Task: estimate the SevenNet-l3i5+D3(BJ) (machine-learned potential) result for Gd2O2Se (space group P-3m1) (ε_[0001] = -0.75%, uniaxial) (remark: without LO-TO splitting).
Answer: maximum zone-center phonon frequency (no LO-TO splitting) 414 1/cm

Q: What does PET-OMAD-S (machine-learned potential) give for SiGe3 (space group P-4m2) (remark: without LO-TO splitting)?
A: The maximum zone-center phonon frequency (no LO-TO splitting) is 385 1/cm.

Q: What does PBEsol give for half-Heusler ScNiSb (remark: without LO-TO splitting)?
A: The maximum zone-center phonon frequency (no LO-TO splitting) is 248 1/cm.

Task: estimate the PBEsol result for rock-salt LiBr (space group Fm-3m) (+3.6% shear strain between [001] and [110]) (remark: without LO-TO splitting).
Answer: maximum zone-center phonon frequency (no LO-TO splitting) 180 1/cm
Measurements on LiBr (Fm-3m) find a highest zone-centre phonon of 171 cm⁻¹ (film, 295 K, far-infrared transmission minimum).

Q: What does PET-OMAD-S (machine-learned potential) give for SnPN3 (space group Amm2) (remark: without LO-TO splitting)?
A: The maximum zone-center phonon frequency (no LO-TO splitting) is 1069 1/cm.

Q: What does GFN1-xTB (tight binding) give for ordered In0.5Ga0.5N (space group P3m1) ((0001)-plane biaxial strain: +1.5%, cell clamped out of plane) (remark: without LO-TO splitting)?
A: The maximum zone-center phonon frequency (no LO-TO splitting) is 449 1/cm.

Task: estimate the PBE+D3(BJ) result for zinc-blende BP (space group F-43m) (ε_[110] = -1%, uniaxial) (remark: without LO-TO splitting).
Answer: maximum zone-center phonon frequency (no LO-TO splitting) 842 1/cm
Measurements on unstrained BP (zinc blende, F-43m) find a highest zone-centre phonon of 794 cm⁻¹ (300 K, Raman scattering).

Q: What does LDA give for a free-standing 2D crystal of GeBi2Te4 (remark: without LO-TO splitting)?
A: The maximum zone-center phonon frequency (no LO-TO splitting) is 160 1/cm.

Q: What does rigid-ion Morse (force field) give for tetragonal BaTiO3 (space group P4mm) (+1.5% biaxial strain in the (100) plane) (remark: doubtful; without LO-TO splitting)?
A: The maximum zone-center phonon frequency (no LO-TO splitting) is 644 1/cm.
When unstrained BaTiO3 (P4mm) is measured, the highest zone-centre phonon is 519 cm⁻¹ (polycrystal, Raman).

Q: What does PBEsol give for rock-salt LaSe (space group Fm-3m) (remark: without LO-TO splitting)?
A: The maximum zone-center phonon frequency (no LO-TO splitting) is 188 1/cm.

Q: What does MACE-MPA-0 (machine-learned potential) give for WVO4 (space group P-421m) (remark: doubtful: it relaxed to a cell whose proportions differ from the given one's by over 8%; without LO-TO splitting)?
A: The maximum zone-center phonon frequency (no LO-TO splitting) is 710 1/cm.

Task: estimate the PET-OMat-S (machine-learned potential) result for PtNi3Ge4 (space group P4/mmm) (remark: without LO-TO splitting).
Answer: maximum zone-center phonon frequency (no LO-TO splitting) 201 1/cm

Task: estimate the r2SCAN result for SrPbTi2O6 (space group Pmm2) (shear strain of +1.5% between the [001] and [100] directions) (remark: without LO-TO splitting).
Answer: maximum zone-center phonon frequency (no LO-TO splitting) 723 1/cm

Task: estimate the PBEsol result for Ta2RuCo (space group P4/mmm) (remark: not the ground state; without LO-TO splitting).
Answer: maximum zone-center phonon frequency (no LO-TO splitting) 167 1/cm

Task: estimate the MACE-MPA-0 (machine-learned potential) result for Ge2BiSb3S8 (space group C222) (remark: without LO-TO splitting).
Answer: maximum zone-center phonon frequency (no LO-TO splitting) 263 1/cm

Task: estimate the PET-OMat-S (machine-learned potential) result for a sheet of C (-0.8% biaxial strain in its plane) (remark: without LO-TO splitting).
Answer: maximum zone-center phonon frequency (no LO-TO splitting) 1602 1/cm

Task: estimate the PET-MAD-S 1.6 (machine-learned potential) result for B2 RuAl (space group Pm-3m) (uniaxial [110] strain of +2.4%, laterally clamped) (remark: without LO-TO splitting).
Answer: maximum zone-center phonon frequency (no LO-TO splitting) 322 1/cm

Q: What does PBE give for YAlPAs (space group R3m) (remark: without LO-TO splitting)?
A: The maximum zone-center phonon frequency (no LO-TO splitting) is 341 1/cm.

Task: estimate the LDA result for ordered Hf0.5Zr0.5O2 (space group P-4m2) (remark: without LO-TO splitting).
Answer: maximum zone-center phonon frequency (no LO-TO splitting) 666 1/cm

Q: What does MACE-MPA-0 (machine-learned potential) give for TaSbO5 (space group I4mm) (remark: without LO-TO splitting)?
A: The maximum zone-center phonon frequency (no LO-TO splitting) is 951 1/cm.

Task: estimate the PBEsol result for Mg3Zn2O5 (space group I4/mmm) (remark: without LO-TO splitting).
Answer: maximum zone-center phonon frequency (no LO-TO splitting) 608 1/cm

Q: What does RPBE give for BC8 Si (remark: doubtful; without LO-TO splitting)?
A: The maximum zone-center phonon frequency (no LO-TO splitting) is 438 1/cm.
In experiments on Si (Fd-3m), the highest zone-centre phonon is 520.9 cm⁻¹ (Raman).

Q: What does SevenNet-l3i5 (machine-learned potential) give for ScInGa2O6 (space group P-3m1) (remark: without LO-TO splitting)?
A: The maximum zone-center phonon frequency (no LO-TO splitting) is 630 1/cm.

Q: What does PBE give for hexagonal close-packed Ir ((0001)-plane biaxial strain: -1%) (remark: without LO-TO splitting)?
A: The maximum zone-center phonon frequency (no LO-TO splitting) is 191 1/cm.

Task: estimate the PET-OMat-S (machine-learned potential) result for alpha-GeTe (space group R3m) (remark: without LO-TO splitting).
Answer: maximum zone-center phonon frequency (no LO-TO splitting) 147 1/cm
Experimentally, it has a highest zone-centre phonon of 123 cm⁻¹ (Raman).

Task: estimate the PBE result for YAuO2 (space group P63/mmc) ((0001)-plane biaxial strain: +3%) (remark: without LO-TO splitting).
Answer: maximum zone-center phonon frequency (no LO-TO splitting) 648 1/cm

Task: estimate the r2SCAN result for Zr3Ag (space group Pm-3m) (remark: without LO-TO splitting).
Answer: maximum zone-center phonon frequency (no LO-TO splitting) 190 1/cm

Task: estimate the PBEsol result for InGa2As3 (space group Imm2) (+4.5% uniaxial strain along [001]) (remark: without LO-TO splitting).
Answer: maximum zone-center phonon frequency (no LO-TO splitting) 258 1/cm

Task: estimate the PET-OMAD-S (machine-learned potential) result for PdZnPb8 (space group C222) (remark: without LO-TO splitting).
Answer: maximum zone-center phonon frequency (no LO-TO splitting) 133 1/cm

Q: What does SevenNet-l3i5 (machine-learned potential) give for ordered Ba0.5Sr0.5ZrO3 (space group Amm2) (remark: without LO-TO splitting)?
A: The maximum zone-center phonon frequency (no LO-TO splitting) is 723 1/cm.

Q: What does revPBE give for B2 PdAl (space group Pm-3m) (at 20 GPa) (remark: without LO-TO splitting)?
A: The maximum zone-center phonon frequency (no LO-TO splitting) is 284 1/cm.

Q: What does PET-OMat-S (machine-learned potential) give for SiSn (space group F-43m) (remark: without LO-TO splitting)?
A: The maximum zone-center phonon frequency (no LO-TO splitting) is 337 1/cm.